CePt2Sn2 (P4/nmm): theory against experiment

### Volume
| source | value | notes |
|---|---|---|
| PBE | 22.88 Å³/atom | calculated |
| r2SCAN | 22.51 Å³/atom | calculated |
| experiment | 21.79 Å³/atom | diffraction |